Calculated properties

At the MACE-MPA-0 (machine-learned potential) level, GaAlO3 (gallium aluminum oxide) (R-3, rhombohedral) (-1.2% biaxial strain in the (10-10) plane) shows a strain energy of 3.433 meV atom⁻¹ and an average in-plane stress (σxx + σyy)/2 (tensile > 0) of -4.949 GPa.
According to r2SCAN, Mn3GaN (manganese gallium nitride) (Pm-3m, cubic) (no spin) (remark: doubtful: it includes the strain energy of another functional's geometry) has an energy referenced to the solution from a ferromagnetic initial guess of 278.4 meV per Mn atom.
According to GW (G₀W₀@PBE), AlTaO4 (aluminum tantalum oxide) (P-4m2, tetragonal) (on the lattice of ScTaO4) has a theoretical bandgap of 4.12 eV.
At the PBE0@PBE level, corundum-type In2O3 (R-3c, rhombohedral) shows a theoretical smallest direct gap of 3.366 eV. Measurements on In2O3 (cubic, Ia-3) find a band gap of 2.8 eV.
According to AM05, rutile TiO2 (P42/mnm, tetragonal) (+3.6% shear strain between [110] and [001]) has a theoretical smallest direct gap of 1.795 eV. As measured, unstrained TiO2 (rutile, P42/mnm) has a smallest direct gap of 3.2 eV.
At the PBE level, CdPO3 (R3, rhombohedral) shows a theoretical smallest direct gap of 1.649 eV.
At the PBE+U level, Rb2KFe3O6 (rubidium potassium iron oxide) (P-1, triclinic) shows a lattice parameter a of 6.707 angstrom, a cell parameter along the b axis of 7.505 angstrom and a lattice parameter c of 8.859 angstrom.
At the r2SCAN level, ordered Ge0.25Si0.75O2 (P312, trigonal) (P312 order with 38% unlike pairs) shows a theoretical bandgap of 5.23 eV.
According to SCAN, CoPd (Pmm2) (spins alternating (010) planes) (remark: doubtful: it includes the strain energy of another functional's geometry) has an energy relative to the ferromagnetically initialized state of 234.0 meV per Co atom.
According to PBEsol, RuCoPtSi6 (ruthenium cobalt platinum silicide) (I4mm, tetragonal) has a N(EF) of 0.382 states/eV per atom.
At the LDA level, a two-dimensional (2D) nanosheet of SbVN2Cl2 (+0.8% biaxial strain in its plane) shows a workfunction of 5.91 eV.
At the r2SCAN level, Na2SiBrI5 (I4mm) shows a frequency of the lowest Γ-point optical mode (negative values denote imaginary frequencies) of -32.29 cm⁻¹.
At the MACE-MPA-0 (machine-learned potential) level, L10 TiGa (-1.2% uniaxial strain along [001]) (remark: without LO-TO splitting) shows a highest-frequency Γ mode without LO–TO splitting of 248 cm⁻¹.
At the PET-OMat-S (machine-learned potential) level, intermetallic CoNi3Sn4 (R3, rhombohedral) shows a ΔEf of -0.02 eV/atom.
According to HSE06, rock-salt ScN (remark: doubtful: the step to a band edge, which was taken from another method's bands, may not hold here) has a theoretical bandgap of 0.94 eV. In experiments on it, the band gap is 1.2 eV (rock salt, ARPES).
At the LDA level, stannite Cu2HgGeS4 (remark: without LO-TO splitting) shows a highest-frequency Γ mode without LO–TO splitting of 380 cm⁻¹.